First-principles data

compound; symmetry; system; theory; remark; result; experiment
SrRuO3; I4/mcm, No. 140; -3% biaxial strain parallel to (001); rVV10; -; "N(E) within ~0.2 eV of EF 0.462 states/eV per atom; spin polarization P close to the Fermi level -16.67 %; highest spin magnetic moment among all atomic sites 1.257 Bohr magnetons"; unstrained SrRuO3 (Pnma): ordered moment 1.4 μB (for Ru, neutron powder diffraction)
high-temperature hexagonal CsCuCl3; P6_3/mmc, No. 194; at a pressure of 0.5 GPa; GGA-PBE; -; "N(E) within ~0.2 eV of EF 0.789 states/eV per atom; spin polarization P close to the Fermi level -97.82 %; highest spin magnetic moment among all atomic sites 0.530 Bohr magnetons"; CsCuCl3 (phase not stated) at ambient pressure: ordered moment 0.58 μB (for Cu, 4.2 K, neutron diffraction)
Hf2Co3Pt3B2; P4mm; -; GGA-PBE; -; "N(E) within ~0.2 eV of EF 0.572 states/eV per atom; spin polarization P close to the Fermi level -41.08 %; highest spin magnetic moment among all atomic sites 0.222 Bohr magnetons"; -
Cd2SbCl; R-3m, No. 166; -; r²SCAN; -; "N(E) within ~0.2 eV of EF 0.230 states/eV per atom; mean carrier speed at the Fermi energy 6.895 10⁵ m/s"; -
Cr; Im-3m, No. 229; -; WC; doubtful; "N(E) within ~0.2 eV of EF 0.706 states/eV per atom; mean carrier speed at the Fermi energy 5.231 10⁵ m/s"; -
NbWCo4; F-43m, No. 216; -; GGA-PBEsol; -; "N(E) within ~0.2 eV of EF 1.683 states/eV per atom; spin polarization P close to the Fermi level -6.82 %; highest spin magnetic moment among all atomic sites 0.183 Bohr magnetons"; -
MnCoPd2; Pmmm, No. 47; +0.5% [001] uniaxial strain; GGA-PBE; -; "N(E) within ~0.2 eV of EF 0.828 states/eV per atom; mean carrier speed at the Fermi energy 3.069 10⁵ m/s; spin polarization P close to the Fermi level -62.64 %; highest spin magnetic moment among all atomic sites 3.627 Bohr magnetons; E(ε) − E(0) 0.248 meV per atom; longitudinal stress in uniaxial tension (+) or compression (−) 0.992 GPa"; -
Cu2NiAg; F-43m, No. 216; at a pressure of 10 GPa; r²SCAN; -; "N(E) within ~0.2 eV of EF 0.401 states/eV per atom; mean carrier speed at the Fermi energy 6.366 10⁵ m/s"; -
Mg7Hf; Fm-3m, No. 225; -; r2SCAN+rVV10; -; N(E) within ~0.2 eV of EF 0.821 states/eV per atom; -
ZrVTe8; P422, No. 89; +0.5% [110] uniaxial strain; GGA-PBEsol; -; "N(E) within ~0.2 eV of EF 0.386 states/eV per atom; spin polarization P close to the Fermi level 17.42 %; highest spin magnetic moment among all atomic sites 0.618 Bohr magnetons; E(ε) − E(0) 0.204 meV per atom; longitudinal stress in uniaxial tension (+) or compression (−) 0.361 GPa"; -
Fe3Si; Fm-3m; at 10 GPa; WC; -; "N(E) within ~0.2 eV of EF 0.902 states/eV per atom; mean carrier speed at the Fermi energy 1.901 10⁵ m/s; spin polarization P close to the Fermi level 22.18 %; highest spin magnetic moment among all atomic sites 2.434 Bohr magnetons"; Fe3Si (DO3, Fm-3m) at ambient pressure: ordered moment 2.2 μB (for Fe, B site)
Nb2N; P-3m1; -; GGA-PBE; -; "N(E) within ~0.2 eV of EF 0.395 states/eV per atom; mean carrier speed at the Fermi energy 6.068 10⁵ m/s"; -
Ni4GeSi3; Pm, No. 6; -; GGA-PBE; -; N(E) within ~0.2 eV of EF 0.276 states/eV per atom; -
MgTiOs2C4; P4mm, No. 99; -; LDA; -; N(E) within ~0.2 eV of EF 0.486 states/eV per atom; -
Sr2ZrRuO6; I4/m, No. 87; -; GGA-PBE; -; "N(E) within ~0.2 eV of EF 0.272 states/eV per atom; spin polarization P close to the Fermi level -99.11 %; highest spin magnetic moment among all atomic sites 1.093 Bohr magnetons"; -
4H hexagonal Ag; -; strained +3% in shear between [0001] and [11-20]; GGA-PBE; doubtful: the differences between the cells may be largely numerical noise or rounding; N(E) within ~0.2 eV of EF 0.281 states/eV per atom; -
YRu3Si2; P6/mmm, No. 191; -0.5% biaxial strain parallel to (11-20); LDA; -; "N(E) within ~0.2 eV of EF 0.897 states/eV per atom; E(ε) − E(0) 0.686 meV per atom; average in-plane stress (tensile positive) -1.663 GPa"; -
MoReS2Se2; R3m, No. 160; -; revTPSS; -; N(E) within ~0.2 eV of EF 0.475 states/eV per atom; -
InGaNAs; Pm, No. 6; uniaxial [010] strain of +1%, laterally clamped; PBE+D4; -; N(E) within ~0.2 eV of EF 0.098 states/eV per atom; -
WMoC2; Pmm2, No. 25; strained +1.12% in shear between [100] and [010]; GGA-PBE; -; "N(E) within ~0.2 eV of EF 0.186 states/eV per atom; mean carrier speed at the Fermi energy 5.052 10⁵ m/s"; -
CoPdPAs; Pmm2, No. 25; -; TPSS; -; N(E) within ~0.2 eV of EF 0.524 states/eV per atom; -
AgNiAsCl; R3m, No. 160; at a pressure of 20 GPa; LDA (VWN); -; "N(E) within ~0.2 eV of EF 0.453 states/eV per atom; mean carrier speed at the Fermi energy 3.915 10⁵ m/s"; -
W2IrNi; Pmmm, No. 47; in the unit cell of W2CoNi; revTPSS; -; "N(E) within ~0.2 eV of EF 0.639 states/eV per atom; mean carrier speed at the Fermi energy 4.138 10⁵ m/s"; -
Pt2GeSi; Pmn2_1, No. 31; +1% biaxial strain parallel to (010); GGA-PBE; -; N(E) within ~0.2 eV of EF 0.239 states/eV per atom; -
fcc Ir; Fm-3m; -; GGA-PBE; -; "N(E) within ~0.2 eV of EF 0.913 states/eV per atom; mean carrier speed at the Fermi energy 7.909 10⁵ m/s; Hill shear modulus 232.3 GPa; polycrystalline Young's modulus (Hill) 574.1 GPa; elastic tensor component C11 608.2 GPa; elastic tensor component C12 238.7 GPa"; shear modulus 210 GPa (fcc, 298 K, annealed), Young's modulus 515 GPa (fcc), C11 580 GPa (fcc, 298 K), C12 242 GPa (fcc, 298 K)
D022 TaAl3; I4/mmm, No. 139; -; TPSS; -; "N(E) within ~0.2 eV of EF 0.156 states/eV per atom; mean carrier speed at the Fermi energy 3.503 10⁵ m/s"; -
HfZrVO6; P3m1, No. 156; -; r2SCAN+rVV10; -; "N(E) within ~0.2 eV of EF 0.312 states/eV per atom; spin polarization P close to the Fermi level 100 %; highest spin magnetic moment among all atomic sites 1.139 Bohr magnetons"; -
Cu3FeSi4; R3, No. 146; at a pressure of 2.5 GPa; GGA-PBE; -; N(E) within ~0.2 eV of EF 0.433 states/eV per atom; -
Mn2SbCl; P3m1, No. 156; in the unit cell of Mn2AsCl; r2SCAN+rVV10; -; "N(E) within ~0.2 eV of EF 0.414 states/eV per atom; mean carrier speed at the Fermi energy 3.696 10⁵ m/s; spin polarization P close to the Fermi level -35.48 %; highest spin magnetic moment among all atomic sites 4.214 Bohr magnetons"; -
MoReS4; P-6m2, No. 187; -; PBEsol+D3(BJ)-ATM; -; N(E) within ~0.2 eV of EF 0.478 states/eV per atom; -
MoReS3Se; -; two-dimensional structure, uniaxial strain εxx = +0.75%, x ∥ shortest lattice vector; GGA-PBEsol; -; "N(E) within ~0.2 eV of EF 0.491 states/eV per atom; E(ε) − E(0) 0.510 meV per atom; σ2D (uniaxial, tensile positive) 0.779 N/m"; -
InAs; P63/mmc; -; PBE+D3(BJ); -; "N(E) within ~0.2 eV of EF 0.403 states/eV per atom; mean carrier speed at the Fermi energy 7.880 10⁵ m/s"; -